DFT results

DFT-PBE predicts that ZrPtGe (space group F-43m, No. 216) has an enthalpy of formation of -1.01 eV/atom.
r2SCAN+D3(BJ) gives antimony(III) telluride (space group Immm, No. 71) an enthalpy of formation of 0.02 eV/atom. As measured, Sb2Te3 (rhombohedral, R-3m) has a formation enthalpy of -56.5 kJ/mol (298 K).
DFT-PBEsol gives YScAlN3 (space group C2/m, No. 12) an enthalpy of formation of -1.59 eV/atom.
WC predicts that spinel CdY2Se4 (space group Fd-3m, No. 227) (remark: doubtful: it includes the strain energy of another functional's geometry) has an enthalpy of formation of -1.56 eV/atom.
DFT-PBE gives Cu2NF (space group P-4m2, No. 115) an enthalpy of formation of -0.16 eV/atom.
r2SCAN+rVV10 gives Ag6STeCl2 (space group C2) (remark: doubtful: it includes the strain energy of another functional's geometry) an enthalpy of formation of -0.27 eV/atom.
PBE+U predicts that Mn2AlO5 (space group Cmcm) has an enthalpy of formation of -2.33 eV/atom.
MACE-MPA-0 (machine-learned potential) gives ordered Cd0.5Hg0.5S0.5Se0.5 (space group Pmm2, No. 25) an enthalpy of formation of -0.40 eV/atom.
DFT-PBE gives cubic spinel zinc indate an enthalpy of formation of -1.51 eV/atom.
DFT-PBE predicts that ordered Ge0.5Si0.5O2 (space group P-421m, No. 113) has an enthalpy of formation of -2.06 eV/atom.
PET-MAD-S 1.6 (machine-learned potential) predicts that Na6NBi (space group P-6m2, No. 187) has an enthalpy of formation of -0.01 eV/atom.
MS2 gives La3Au3As4 (space group I-43d, No. 220) (remark: doubtful: it includes the strain energy of another functional's geometry) an enthalpy of formation of -0.98 eV/atom.
DFT-PBEsol predicts that ordered Hg0.75Zn0.25 (space group I4/mmm, No. 139) has an enthalpy of formation of 0.09 eV/atom.
DFT-PBE predicts that CaRu2HfO6 (space group R32, No. 155) has an enthalpy of formation of -1.87 eV/atom.
DFT-PBEsol gives ordered K0.5Li0.5HSe (space group P-4m2, No. 115) an enthalpy of formation of -0.53 eV/atom.
DFT-PBEsol gives Zr2InS3 (space group P-3m1) (remark: doubtful: it includes the strain energy of another functional's geometry) an enthalpy of formation of -1.31 eV/atom.
DFT-PBE predicts that PbSi6C7 (space group R3m, No. 160) has an enthalpy of formation of 0.11 eV/atom.
DFT (LDA) predicts that ordered BeSn0.5Si0.5N2 (space group Ama2, No. 40) has an enthalpy of formation of -0.95 eV/atom.
r2SCAN+D3(BJ) gives YIn4N5 (space group C2/m, No. 12) an enthalpy of formation of -0.42 eV/atom.
DFT-PBE gives HfMoN2 (space group P-3m1, No. 164) an enthalpy of formation of -0.85 eV/atom.
SevenNet-0 (machine-learned potential) gives TaNF (space group P3m1, No. 156) (remark: doubtful: it includes the strain energy of another functional's geometry) an enthalpy of formation of -1.46 eV/atom.
PET-MAD-S 1.6 (machine-learned potential) predicts that In2GaSb3 (space group Imm2, No. 44) has an enthalpy of formation of -0.23 eV/atom.
DFT-PBE gives Fe5Co3Ni2 (space group P4/mmm, No. 123) (remark: doubtful: it includes the strain energy of another functional's geometry) an enthalpy of formation of 0.06 eV/atom.
DFT (LDA) gives CdHg2S3 (space group C222, No. 21) an enthalpy of formation of -0.39 eV/atom.
PET-OMat-S (machine-learned potential) predicts that ordered WS1.5Se0.5 (space group P3m1, No. 156) (remark: doubtful: it includes the strain energy of another functional's geometry) has an enthalpy of formation of -0.72 eV/atom.
vdW-DF2 gives HfPtSe4 (space group P2/m, No. 10) an enthalpy of formation of -0.81 eV/atom.
DFT-PBE predicts that PtFe (space group Pm-3m, No. 221) (remark: not the ground state) has an enthalpy of formation of -0.06 eV/atom. Experiment gives PtFe (P4/mmm) a formation enthalpy of -45.9 kJ/mol (give or take 0.02).
PET-MAD-S 1.6 (machine-learned potential) gives ordered Ge0.75Si0.25 (space group R3m, No. 160) an enthalpy of formation of 0.01 eV/atom.
r2SCAN+rVV10 gives MgVO3 (space group Cmcm, No. 63) (remark: doubtful: it includes the strain energy of another functional's geometry) an enthalpy of formation of -2.85 eV/atom.
PBE+D3(BJ) gives NiTe2 (space group P63/mmc) an enthalpy of formation of -0.14 eV/atom. In experiments on NiTe2 (P-3m1), the formation enthalpy is -21 kcal/mol (298 K).
PET-OMAD-S (machine-learned potential) predicts that Al6PAs4Sb (space group R3, No. 146) has an enthalpy of formation of -0.38 eV/atom.
DFT-PBEsol predicts that WHf2SnS8 (space group C2/m, No. 12) (remark: doubtful: it includes the strain energy of another functional's geometry) has an enthalpy of formation of -1.00 eV/atom.